When tetragonal AlTlCu₂S₄ in I4̄, #82 is calculated with MACE-MPA-0+D3(BJ) (machine-learned potential), the formation enthalpy is -0.6 eV per atom.
When tetragonal InAg₂Zr in P4mm, #99 is calculated with r2SCAN+D3(BJ)-ATM, the formation enthalpy is -0.1 eV per atom.
When monoclinic AlInSe₂ in Cc, #9 is calculated with r²SCAN (remark: doubtful: it includes the strain energy of another functional's geometry), the formation enthalpy is -0.8 eV per atom.
When VCo5 in Cmmm is calculated with r²SCAN (remark: doubtful: it includes the strain energy of another functional's geometry), the formation enthalpy is 0.0 eV per atom.
We ran HSE06 on Ti3AuAl2 in P4/mmm (remark: doubtful: it includes the strain energy of another functional's geometry) and found that its formation enthalpy is -0.4 eV per atom.
We ran PET-OMAD-S (machine-learned potential) on orthorhombic Mo₂WTaGe₄Si₄ in Imm2, #44 and found that its formation enthalpy is -0.3 eV per atom.
We ran PBEsol on tetragonal WZr₂Si₂ in P4/mbm, #127 and found that its formation enthalpy is -0.8 eV per atom.
When Ba2PdCuP2 in P-6m2 is calculated with r²SCAN, the formation enthalpy is -1.0 eV per atom.
When rhombohedral Ni₂TiHfSi₂ in R3m, #160 is calculated with LDA (remark: doubtful: it includes the strain energy of another functional's geometry), the formation enthalpy is -0.8 eV per atom.
We ran PET-OMAD-S (machine-learned potential) on Ta2MoZn2 in P4/mbm and found that its formation enthalpy is 0.1 eV per atom.
We ran r²SCAN on orthorhombic Zn₂Au₂Pd₃Ni in Fmmm, #69 and found that its formation enthalpy is -0.3 eV per atom.
We ran PBEsol on orthorhombic HgZnMg₂Se₂Te₂ in Amm2, #38 and found that its formation enthalpy is -0.6 eV per atom.
We ran PBEsol on monoclinic AgAu₃Sr₂ in Cm, #8 and found that its formation enthalpy is -0.6 eV per atom.
When tetragonal AlAu₃Pd₄ in I4/mmm, #139 is calculated with r²SCAN, the formation enthalpy is -0.4 eV per atom.
When monoclinic barium diselenide in C2/c, #15 is calculated with optB88-vdW, the formation enthalpy is -1.5 eV per atom.
When a sheet of monoclinic W₂Se₃Te in Pm, #6 (1-layer) is calculated with r2SCAN+D3(BJ), the formation enthalpy is -0.3 eV per atom.
We ran r²SCAN on Zr2TiGeO8 in Imm2 and found that its formation enthalpy is -3.1 eV per atom.
We ran LDA on orthorhombic Ta₂MgSe₂S₂ in Pnnm, #58 (remark: doubtful: it includes the strain energy of another functional's geometry) and found that its formation enthalpy is -1.2 eV per atom.
When tetragonal Al₅CuIr₄ in P4/mmm, #123 is calculated with OFR2 (remark: doubtful: it includes the strain energy of another functional's geometry), the formation enthalpy is -0.8 eV per atom.
When BaPd2Al in Pmmn is calculated with PET-MAD-S 1.6 (machine-learned potential), the formation enthalpy is -0.8 eV per atom.
When tetragonal Cu₄As in I4/m, #87 is calculated with HSE06 (remark: doubtful: it includes the strain energy of another functional's geometry), the formation enthalpy is 0.0 eV per atom.
We ran r2SCAN+rVV10 on tetragonal Zr₂N in I4₁/amd, #141 and found that its formation enthalpy is -1.4 eV per atom.
When tetragonal Rh₃Ru in I4/mmm, #139 is calculated with WC (remark: doubtful: it includes the strain energy of another functional's geometry), the formation enthalpy is 0.0 eV per atom.
Measurements on GeS2 (P21/c) find a formation enthalpy of -125 kJ/mol (at 298 K, by fluorine bomb calorimetry). We ran PBEsol+D3(BJ) on orthorhombic germanium disulfide in Fdd2, #43 (remark: doubtful: it includes the strain energy of another functional's geometry) and found that its formation enthalpy is -0.4 eV per atom.
We ran rVV10 on a sheet of rhombohedral Mn₃VTe₈ in R3̄m, #166 (1-layer) and found that its formation enthalpy is -0.1 eV per atom.
We ran LDA on monoclinic BiSc₃S₆ in P2₁/m, #11 (remark: doubtful: it includes the strain energy of another functional's geometry) and found that its formation enthalpy is -1.7 eV per atom.
We ran SG4 on a sheet of orthorhombic HgCdAsBr in Pmma, #51 (1-layer) (remark: doubtful: it includes the strain energy of another functional's geometry) and found that its formation enthalpy is -0.3 eV per atom.
When trigonal AuPt₂ in P3̄m1, #164 is calculated with HSE06 (remark: doubtful: it includes the strain energy of another functional's geometry), the formation enthalpy is 0.0 eV per atom.
When monoclinic SnGeSb₃O₁₀ in C2, #5 is calculated with SevenNet-l3i5 (machine-learned potential), the formation enthalpy is -1.3 eV per atom.
When hexagonal Ni₆Co₆FeMn in P6̄, #174 is calculated with SevenNet-0 (machine-learned potential), the formation enthalpy is 0.0 eV per atom.
We ran LDA on tetragonal ScSi₂TaO₈ in I4̄m2, #119 (remark: doubtful: it includes the strain energy of another functional's geometry) and found that its formation enthalpy is -3.3 eV per atom.
When rhombohedral HgSnCs₂Br₆ in R3̄, #148 is calculated with r²SCAN, the formation enthalpy is -1.4 eV per atom.